When Pt2Co2SiGe3 in Pm is calculated with MACE-MPA-0 (machine-learned potential), the VRH shear modulus G is 65.13 GPa and the polycrystalline Young's modulus (Hill) is 171.5 GPa.

When LaZnSbO in P4/nmm is calculated with SevenNet-0+D3(BJ) (machine-learned potential), the VRH shear modulus G is 23.23 GPa, the polycrystalline Young's modulus (Hill) is 61.65 GPa, the elastic constant C11 is 116.5 GPa, the elastic constant C12 is 61.71 GPa, the elastic constant C13 is 46.88 GPa and the elastic constant C33 is 53.12 GPa.

We ran PET-OMat-S (machine-learned potential) on NiAgSn2Al2 in P-6m2 and found that its VRH shear modulus G is 9.43 GPa, its polycrystalline Young's modulus (Hill) is 26.99 GPa, its elastic constant C11 is 98.97 GPa, its elastic constant C12 is 86.45 GPa, its elastic constant C13 is 41.32 GPa and its elastic constant C33 is 74.61 GPa.

When CoNiAl2 in P2/m is calculated with MACE-MPA-0 (machine-learned potential), the VRH shear modulus G is 58.51 GPa, the polycrystalline Young's modulus (Hill) is 154.7 GPa, the Hill-averaged Poisson ratio is 0.322, the longitudinal wave velocity of the polycrystalline aggregate is 6.207 km s⁻¹, the v_t (polycrystal) is 3.178 km s⁻¹ and the Debye temperature Θ_D from the average sound velocity is 459.2 K.

When CdMnS2 in Cm is calculated with PET-OMat-S+D3(BJ) (machine-learned potential), the VRH shear modulus G is 14.31 GPa and the polycrystalline Young's modulus (Hill) is 39.79 GPa.

When HfZr4Se10 in I4/m is calculated with SevenNet-0 (machine-learned potential), the VRH shear modulus G is 20.09 GPa, the polycrystalline Young's modulus (Hill) is 56.44 GPa, the elastic constant C11 is 143.7 GPa, the elastic constant C12 is 81.75 GPa, the elastic constant C13 is 70.85 GPa and the elastic constant C33 is 154.1 GPa.

When NbHg6 in Fm-3m is calculated with PET-OMat-S (machine-learned potential), the VRH shear modulus G is 18.92 GPa, the polycrystalline Young's modulus (Hill) is 50.62 GPa, the elastic constant C11 is 67.88 GPa, the elastic constant C12 is 44.13 GPa and the elastic constant C44 is 25.85 GPa.

We ran PET-MAD-S 1.6 (machine-learned potential) on ZrHfGeN in R3m and found that its VRH shear modulus G is 86.00 GPa, its polycrystalline Young's modulus (Hill) is 220.1 GPa, its elastic constant C11 is 257.4 GPa, its elastic constant C12 is 112.7 GPa, its elastic constant C13 is 108.2 GPa and its elastic constant C33 is 336.0 GPa.

When RuCoNi in C2/m is calculated with MACE-MPA-0 (machine-learned potential), the VRH shear modulus G is 106.0 GPa, the polycrystalline Young's modulus (Hill) is 275.3 GPa, the Hill-averaged Poisson ratio is 0.299, the longitudinal wave velocity of the polycrystalline aggregate is 6.061 km s⁻¹, the v_t (polycrystal) is 3.248 km s⁻¹ and the Debye temperature Θ_D from the average sound velocity is 471.1 K.

Measurements on InP (F-43m) find a shear modulus of 34 GPa. Measurements on InP (zincblende, F-43m) find a Young's modulus of 92 GPa (single crystal, 300 K, any direction within (111) plane, derived from measured elastic constants, ultrasound velocity). We ran GFN1-xTB (tight binding) on wurtzite indium phosphide in P63mc and found that its VRH shear modulus G is 25.75 GPa, its polycrystalline Young's modulus (Hill) is 68.56 GPa and its relative energy E_rel (reference: R-3m structure) is -51.25 meV per atom.

When Ge5C3 in P-43m is calculated with GFN1-xTB (tight binding), the VRH shear modulus G is 68.16 GPa, the polycrystalline Young's modulus (Hill) is 172.1 GPa, the elastic constant C11 is 193.2 GPa, the elastic constant C12 is 84.38 GPa, the elastic constant C44 is 79.24 GPa and the Hill-averaged Poisson ratio is 0.262.

Experimentally, Cu (Fm-3m) has a shear modulus of 45.5 GPa (polycrystal, 291 K, worked, oscillation method), a Young's modulus of 124 GPa (wire), a C11 of 168.4 GPa (cubic, single crystal, 298 K), a C12 of 121 GPa (fcc, single crystal), a C44 of 75 GPa (from elastic measurements) and a Poisson's ratio of 0.34 (fcc, 298 K). When Cu (copper) is calculated with PET-OMat-S (machine-learned potential), the VRH shear modulus G is 48.93 GPa, the polycrystalline Young's modulus (Hill) is 132.0 GPa, the elastic constant C11 is 177.9 GPa, the elastic constant C12 is 128.9 GPa, the elastic constant C44 is 77.53 GPa and the Hill-averaged Poisson ratio is 0.349.

Measurements on SiO2 (P3121) find a shear modulus of 44.3 GPa (295 K, Voigt-Reuss-Hill average of measured elastic constants), a Young's modulus of 95.6 GPa (single crystal, Hill average of measured single-crystal constants), a C11 of 86.6 GPa (α-quartz, single crystal, approximately constant field), a C12 of 6.98 GPa (α-quartz, single crystal) and a C13 of 11.91 GPa (quartz, trigonal, single crystal, 298 K). We ran DFT (r2SCAN) on α-quartz SiO2 in P3121 and found that its VRH shear modulus G is 43.56 GPa, its polycrystalline Young's modulus (Hill) is 94.43 GPa, its elastic constant C11 is 85.69 GPa, its elastic constant C12 is 8.73 GPa and its elastic constant C13 is 11.89 GPa.

When IrNiGeSi in Pm is calculated with PET-OMat-S (machine-learned potential), the VRH shear modulus G is 72.20 GPa and the polycrystalline Young's modulus (Hill) is 189.0 GPa.

In the lab, Ge3N4 (γ, spinel, Fd-3m) shows a shear modulus of 141 GPa (nanoindentation). When Ge3N4 (germanium nitride) in I-43d is calculated with MACE-MPA-0 (machine-learned potential), the VRH shear modulus G is 90.07 GPa, the polycrystalline Young's modulus (Hill) is 231.7 GPa, the elastic constant C11 is 253.1 GPa, the elastic constant C12 is 144.0 GPa, the elastic constant C44 is 126.0 GPa and the Hill-averaged Poisson ratio is 0.286.

When NaLaHf2O6 in Fm-3m (external pressure of 12 GPa) is calculated with DFT-PBE, the VRH shear modulus G is 102.2 GPa, the polycrystalline Young's modulus (Hill) is 264.8 GPa, the elastic constant C11 is 450.1 GPa, the elastic constant C12 is 98.61 GPa and the elastic constant C44 is 69.95 GPa.

When BaSnO3 (Pm-3m) is measured, the shear modulus is 99.9 GPa (ceramic, 298 K, 95% dense) and the Young's modulus is 244 GPa (ceramic, 298 K, 95% dense). We ran rigid-ion Morse (force field) on cubic barium stannate (initial structure: P4mm) and found that its VRH shear modulus G is 92.23 GPa, its polycrystalline Young's modulus (Hill) is 230.7 GPa, its elastic constant C11 is 267.3 GPa, its elastic constant C12 is 97.52 GPa, its elastic constant C44 is 97.49 GPa and its relative energy E_rel (reference: Pm-3m structure) is 0.00 meV per atom.

When CrFeCoCd in F-43m is calculated with PET-OMat-S (machine-learned potential), the VRH shear modulus G is 9.64 GPa, the polycrystalline Young's modulus (Hill) is 28.25 GPa, the elastic constant C11 is 139.9 GPa, the elastic constant C12 is 129.4 GPa, the elastic constant C44 is 14.53 GPa and the Hill-averaged Poisson ratio is 0.465.

When Co2CuAl in P4/mmm is calculated with PET-OMat-S (machine-learned potential), the VRH shear modulus G is 73.41 GPa, the polycrystalline Young's modulus (Hill) is 192.0 GPa, the Hill-averaged Poisson ratio is 0.307, the longitudinal wave velocity of the polycrystalline aggregate is 5.909 km s⁻¹, the v_t (polycrystal) is 3.115 km s⁻¹ and the Debye temperature Θ_D from the average sound velocity is 460.2 K.

When Hg2MgSTe2 in Imm2 is calculated with DFT-PBEsol (remark: doubtful), the VRH shear modulus G is 13.16 GPa, the polycrystalline Young's modulus (Hill) is 35.93 GPa, the Hill-averaged Poisson ratio is 0.365, the longitudinal wave velocity of the polycrystalline aggregate is 3.091 km s⁻¹, the v_t (polycrystal) is 1.426 km s⁻¹ and the Debye temperature Θ_D from the average sound velocity is 153.1 K.

When Zr5HfCN5 in P3m1 is calculated with PET-OMAD-S (machine-learned potential), the VRH shear modulus G is 140.8 GPa, the polycrystalline Young's modulus (Hill) is 352.4 GPa, the elastic constant C11 is 415.7 GPa, the elastic constant C12 is 130.1 GPa, the elastic constant C13 is 165.1 GPa and the elastic constant C33 is 375.4 GPa.

We ran DFT (LDA) on Cu2InScO4 in P2/m and found that its VRH shear modulus G is 40.04 GPa, its polycrystalline Young's modulus (Hill) is 110.4 GPa, its Hill-averaged Poisson ratio is 0.379, its longitudinal wave velocity of the polycrystalline aggregate is 6.008 km s⁻¹ and its v_t (polycrystal) is 2.653 km s⁻¹.

Measurements on unstrained AlAs (F-43m) find a shear modulus of 44 GPa and a Young's modulus of 116 GPa. We ran CHGNet 0.3.0 (machine-learned potential) on WZ aluminum arsenide (in the GaAs lattice) and found that its VRH shear modulus G is 12.98 GPa, its polycrystalline Young's modulus (Hill) is 36.21 GPa, its elastic constant C11 is 69.10 GPa, its elastic constant C12 is 56.47 GPa, its elastic constant C13 is 42.78 GPa and its elastic constant C33 is 98.58 GPa.

In the lab, GaSb (cubic, F-43m) shows a Young's modulus of 76 GPa (298 K). In the lab, GaSb (zincblende, F-43m) shows a shear modulus of 35.4 GPa (isotropic polycrystal average). We ran DFT (r2SCAN) on wurtzite gallium antimonide in P63mc and found that its VRH shear modulus G is 33.07 GPa, its polycrystalline Young's modulus (Hill) is 82.36 GPa, its elastic constant C11 is 100.9 GPa, its elastic constant C12 is 37.13 GPa and its elastic constant C13 is 21.36 GPa.